Computed values

compound, symmetry, experimental value, method, E_form [eV atom⁻¹]
wurtzite-derived Zn2PN3, -, -, B3LYP, -0.4
filled skutterudite Os4CeP12, -, -, r²SCANh, -0.8
RbScSe2O6, P63mc, -, DFT (LDA), -2.0
B2 HfRu, Pm-3m, formation enthalpy = -183.6 kJ/mol (calorimetry), r²SCAN+rVV10, -0.9
rock-salt PbTe, Fm-3m, "formation enthalpy = -70.2 kJ/mol, or -0.364 eV/atom (NaCl type (B1), 298 K)", HSEsol, -0.4
cerium mononitride, Fm-3m, formation enthalpy = -331 kJ/mol (298 K), r²SCAN+D3, -1.7
Pt2B, P63/mmc, -, DFT (r2SCAN), -0.2
Sr(NO3)2, Pa-3, formation enthalpy = -975.9 kJ/mol (298 K), RPBE, -1.0